Formula & Symmetry & Case & experiment & Method & Remark & Result \\
\hline
GaAlO$_{3}$ & Cm, no. 8 & -3% isotropic strain within the (001) plane & - & PET-OMAD-S (machine-learned potential) & - & average volume per atom 9.6 A^3/atom \\
EuNdC$_{12}$ & Fm$\bar{3}$m, no. 225 & - & - & PBE+U & - & lattice constant a 8.218 Å \\
Sn$_{2}$GeSiO$_{8}$ & Pm, no. 6 & - & - & rigid-ion Morse (force field) & - & minimum optical phonon frequency ω$_{min}$ at the Γ point (imaginary modes negative) -215.5 cm-1 \\
NbMoS$_{3}$Se & P3m1, no. 156 & - & - & PBE+D3(BJ) & - & near-Fermi-level density of states (DOS, window half-width ≈ 0.2 eV) 0.458 states/eV per atom \\
tungsten ditelluride (WTe$_{2}$) & - & ultrathin sheet & - & PBE & - & valence band maximum below the vacuum level 4.69 eV \\
ScHfMo$_{2}$Ga$_{2}$ & Amm2, no. 38 & -3% axial strain in the [010] direction & - & PET-OMAD-S (machine-learned potential) & - & average volume per atom 16.9 A^3/atom \\
TaO2 & P63/mmc & - & - & r2SCAN+D3(BJ)-ATM & - & near-Fermi-level density of states (DOS, window half-width ≈ 0.2 eV) 0.850 states/eV per atom \\
Ni3SO6 & R3 & +1.5% biaxial strain in the (0001) plane & - & r2SCAN+rVV10 & not the ground state & net magnetic moment μ 0.60 μ_B/atom \\
TaW$_{6}$ & C2/m, no. 12 & - & - & r2SCAN & - & lattice constant a 10.08 Å; b 3.182 Å; c 7.122 Å; calculated density 18.86 g/cm^3; avg. NN distance r$_{NN}$ 2.740 Å; interaxial angle β in the conventional cell 98.12 deg \\
In$_{3}$GaN$_{3}$Sb & Pmm2, no. 25 & - & - & MACE-MPA-0 (machine-learned potential) & - & average volume per atom 18.1 A^3/atom \\
KLiTa$_{2}$O$_{6}$ & R3, no. 146 & at a pressure of 3 GPa & - & PBE & doubtful & maximum first-shell bond length around oxygen 2.122 Å \\
SrCaHfZrO$_{6}$ & F$\bar{4}$3m, no. 216 & at a pressure of 3 GPa & - & HSE06@PBE & - & calculated minimum direct band gap 5.415 eV \\
Ru$_{3}$SiGe$_{4}$ & P3m1, no. 156 & -1.5% isotropic strain within the (0001) plane & - & PBEsol & - & near-Fermi-level density of states (DOS, window half-width ≈ 0.2 eV) 0.707 states/eV per atom; energy difference ΔE with respect to the unstrained lattice 3.929 meV/atom; average of the two in-plane principal stresses (tension taken as positive) -2.307 GPa \\
BiSbSe3 & - & sheet, +1.5% biaxial strain in its plane & - & LDA & - & m$_{e}$* 0.10 m0 \\
InAlN$_{2}$ & P3m1, no. 156 & +1.5% axial strain in the [0001] direction & Al0.5In0.5N (alloy, wurtzite, P63mc): optical gap 2.56 eV (film, sputtered on sapphire, degenerate n-type 10^20-10^21 cm-3, Burstein-Moss shifted) & HSE06 & - & calculated energy gap 1.61 eV \\
CdZnSe$_{2}$ & R3m, no. 160 & +3% equibiaxial strain in (0001), other strain components zero & - & Stillinger-Weber (force field) & - & energy difference ΔE with respect to the unstrained lattice 20.95 meV/atom; average of the two in-plane principal stresses (tension taken as positive) 4.229 GPa \\
D0a MoNi$_{3}$ & - & - & - & PBEsol & - & maximum first-shell bond length around nickel 2.560 Å \\
RuNiSi$_{4}$ & P4/mmm, no. 123 & - & - & PBEsol & - & formation enthalpy -0.43 eV/atom \\
rhombohedral antimony & R$\bar{3}$m, no. 166 & -2% axial strain in the [11$\bar{2}$0] direction & - & PBEsol & - & energy difference ΔE with respect to the unstrained lattice 1.943 meV/atom; σ$_{uniaxial}$ (tensile > 0) -1.089 GPa \\
Sr2SnGeF8 & P4mm & on the lattice of Ba2SnGeF8 & - & r2SCAN+rVV10 & - & avg. NN distance r$_{NN}$ 2.218 Å; average distance from the Sr site to its first coordination shell 2.712 Å \\
NbWTi2O8 & Imm2 & +2% uniaxial strain along [010] & - & PBE & - & average volume per atom 11.4 A^3/atom \\
CdZnCl$_{4}$ & P2/m, no. 10 & - & - & HSE06@PBE & - & calculated minimum direct band gap 5.025 eV \\
SnPtSe4 & - & sheet & - & r2SCAN & - & electron affinity 4.72 eV \\
Hf3Ta3Al6C10 & P3m1 & at 10 GPa & - & PBE & - & near-Fermi-level density of states (DOS, window half-width ≈ 0.4 eV) 0.191 states/eV per atom \\
MnCo & P4/mmm & -2% biaxial strain in the (110) plane & - & LDA (VWN) & - & total DOS at the Fermi energy 1.353 states/eV per atom; ⟨v$_{F}$⟩ 3.139 10⁵ m/s; degree of spin polarisation around E$_{F}$ 8.04 %; max. atomic spin moment m$_{s}$ 0.510 Bohr magnetons \\
cubic barium zirconate & Pm$\bar{3}$m, no. 221 & - & highest zone-centre phonon 516 cm⁻¹ (cubic perovskite, single crystal, infrared reflectivity with Kramers-Kronig analysis) & MACE-MPA-0 (machine-learned potential) & without LO-TO splitting & maximum zone-center phonon frequency (no LO-TO splitting) 477 cm-1 \\
TaW & Cmmm, no. 65 & uniaxial strain ∥ [010]: -4.5%, transverse dimensions constant & - & EAM (force field) & without LO-TO splitting & maximum zone-center phonon frequency (no LO-TO splitting) 204 cm-1 \\
B2 CoTi & Pm$\bar{3}$m, no. 221 & - & - & EAM (force field) & - & average volume per atom 14.2 A^3/atom \\
CdZn3O4 & Amm2 & +4.5% biaxial strain in the (001) plane, other dimensions held & - & PBE & - & energy difference ΔE with respect to the unstrained lattice 36.48 meV/atom; average of the two in-plane principal stresses (tension taken as positive) 9.003 GPa \\
chromium nitride (CrN) & I4/mmm, no. 139 & - & - & TPSS & - & net magnetic moment μ 0.00 μ_B/atom \\
AgGaSSe & R3m, no. 160 & - & - & PBEsol & - & near-Fermi-level density of states (DOS, window half-width ≈ 0.2 eV) 0.812 states/eV per atom; ⟨v$_{F}$⟩ 3.599 10⁵ m/s \\
GdY$_{3}$Ni$_{4}$Sb$_{4}$ & P$\bar{4}$3m, no. 215 & - & - & PBEsol & - & formation enthalpy -0.95 eV/atom \\